Simulation summary

HSE12 gives Ga2 Mg3 Pd4 (space group P-3m1) ((0001) biaxial strain, ε∥ = +2.4%, ε⊥ = 0) an average in-plane stress (σxx + σyy)/2 (tensile > 0) of 5.614 GPa.
r²SCAN gives Ag16 Co1 Ru1 (space group C2/m) a magnetic moment per atom of 0.19 Bohr magnetons per atom.
r²SCAN predicts that Mn1 Pd5 (space group Amm2) (under uniaxial strain of +1.5% in the [100] direction) (remark: doubtful: the result may have an error that comes from the set-up or the analysis) has a maximum spin magnetic moment on a single atom of 4.317 Bohr magnetons.
r²SCAN predicts that ordered Zr2PtZn0.75Hg0.25 (space group Immm) has a density of states within about 0.4 eV of the Fermi energy of 0.880 states/eV per atom.
rSCAN predicts that ordered Cd0.25Hg0.75Sn0.5Si0.5P2 (space group C2) (remark: doubtful: it includes the strain energy of another functional's geometry) has an enthalpy of formation of -0.06 eV per atom.
GGA-PBEsol predicts that Cr1 F6 Ge1 (space group R-3) has a bulk modulus K of 19 GPa.
GGA-PBEsol predicts that hexagonal CrSi2 (under uniaxial strain of -2% in the [11-20] direction) has a mean atomic volume of 11.4 Å3/atom. In the lab, unstrained CrSi2 (P6422) shows a volume of 12.02 Å³/atom (diffraction).
HSE06+D3 gives Pt1 Se8 Sn2 Zr1 (space group P2/m) a cell length a of 6.314 Å, a cell length b of 7.458 Å, a cell parameter along the c axis of 6.567 Å, a theoretical density of 6.205 g/cm3, a mean nearest-neighbour (NN) spacing of 2.586 Å and a β angle of the conventional unit cell of 90.65 °.
r²SCAN gives Fe1 O6 Sc2 Sr1 (space group R-3) (remark: doubtful) a density of states within about 0.2 eV of the Fermi energy of 0.511 states/eV per atom and a spin polarisation in the vicinity of the Fermi level of 100 %.
SevenNet-l3i5 (machine-learned potential) gives Cr3 P6 Sb2 W1 (space group Cm) (remark: without LO-TO splitting) an ω_max(Γ) of 385 cm-1.
PET-OMat-S (machine-learned potential) gives C4 Mo1 Nb2 Ta1 (space group Cm) a GH of 170.2 GPa, a Hill-averaged Young's modulus of 427.1 GPa, an isotropic Poisson ratio (VRH) of 0.254, a polycrystalline longitudinal sound velocity of 7.374 km/s, a transverse sound velocity vt of the polycrystalline aggregate of 4.232 km/s and a Debye temperature ΘD from the average sound velocity of 626.4 K.
GGA-PBEsol predicts that V3Cr2C2N3 (space group R3m) has a magnetic moment per atom of 0.37 Bohr magnetons per atom.
WC predicts that Se3 V2 (space group R-3c) has a density of states within about 0.2 eV of the Fermi energy of 0.832 states/eV per atom.
r2SCAN+rVV10 predicts that Hf2 Pt1 Se10 Zr2 (space group P3m1) (under uniaxial strain of +0.75% in the [11-20] direction) has a strain averaged over the two transverse directions of -0.171 %.
GGA-PBEsol gives W3Ir2Ni (space group P4/mmm) a mean atomic volume of 14.2 Å3/atom.
r²SCAN gives Mg2Si (space group Fm-3m) (+1.6% uniaxial strain along [111]) a lowest optical-branch frequency at the BZ center (negative for an imaginary mode) of 259.8 cm-1.
GGA-PBEsol predicts that Y2O3 (space group Pbca) has a static dielectric constant of 17.7. Experiment gives Y2O3 (Ia-3) a static permittivity of 15 (gate dielectric).
PBEsol+U gives Ba2 Fe2 O5 (space group P4/mmm) (↑↓↑↓ spin order) a magnetic moment per atom of 0.00 Bohr magnetons per atom.
rVV10 predicts that Br4 Sb4 Se3 Te1 (space group P3m1) has an enthalpy of formation of -0.55 eV per atom.
PBEsol+SOC predicts that Co1 Pd1 Rh1 V1 (space group Pmmm) (remark: doubtful) has a magnetic moment per atom of 0.18 Bohr magnetons per atom.
r2SCAN+rVV10 predicts that Fe1 La2 Li1 O6 (space group R-3) (remark: not the ground state) has a maximum spin magnetic moment on a single atom of 2.448 Bohr magnetons.
HSEsol gives Ca1 Se3 Sr2 (space group Cmcm) a computed smallest valence-to-conduction band gap at the same k-point of 2.638 eV.
GGA-PBEsol gives Cu5 Ni5 Pt1 W1 (space group Cm) a mean atomic volume of 11.6 Å3/atom.
HSE predicts that Al3 Hf3 Pd2 (space group P-62m) (uniaxial [1-100] strain of -3%, laterally clamped) has a density of states within about 0.2 eV of the Fermi energy of 0.417 states/eV per atom, a strain energy per atom of 10.51 meV atom⁻¹ and a stress along the uniaxial loading direction (positive for tension) of -6.329 GPa.
GGA-PBEsol predicts that Bi2 O6 Te1 (space group Cmce) ((100) biaxial strain, ε∥ = -3%, ε⊥ = 0) has a computed smallest valence-to-conduction band gap at the same k-point of 1.571 eV.
HSE gives Ca1 La3 Pt2 Si2 (space group Cm) a density of states within about 0.4 eV of the Fermi energy of 0.571 states/eV per atom.
GW (G0W0@PBEsol) gives C8H8N2O2 (space group C2/c) (pressurized to 3 GPa) a computed smallest valence-to-conduction band gap at the same k-point of 4.351 eV.
SevenNet-0 (machine-learned potential) predicts that Cs2 I1 N3 (space group P4/mbm) (at the lattice parameters of Cs2N3Br) has an elastic constant C44 of 7.90 GPa, an isotropic Poisson ratio (VRH) of 0.262, a polycrystalline longitudinal sound velocity of 2.491 km/s, a transverse sound velocity vt of the polycrystalline aggregate of 1.415 km/s and a Debye temperature ΘD from the average sound velocity of 151.3 K.
r²SCAN gives Hf2 O1 Zr1 (space group Cc) (biaxially strained by -0.5% in the (001) plane) a density of states within about 0.2 eV of the Fermi energy of 0.303 states/eV per atom, a strain energy per atom of 0.803 meV atom⁻¹ and an average in-plane stress (σxx + σyy)/2 (tensile > 0) of -1.487 GPa.
r²SCAN gives Al2 P2 Sr1 (space group P63/mmc) an absorption edge at α = 10 μm⁻¹ of 2.116 eV, a reflectivity R(λ = 589 nm) of 33.61 %, an optical constant n at 589 nm of 3.697, an absorption index k at 589 nm of 0.461, an optical constant n at 193 nm of 1.219 and an absorption index k at 193 nm of 2.486.
LAK gives Hf1 La1 N1 O2 (space group Pmma) a mean atomic volume of 14.3 Å3/atom.
r2SCAN+rVV10 predicts that Cd1 O6 Sn3 Zn2 (space group Cmm2) has a computed energy gap of 0.00 eV.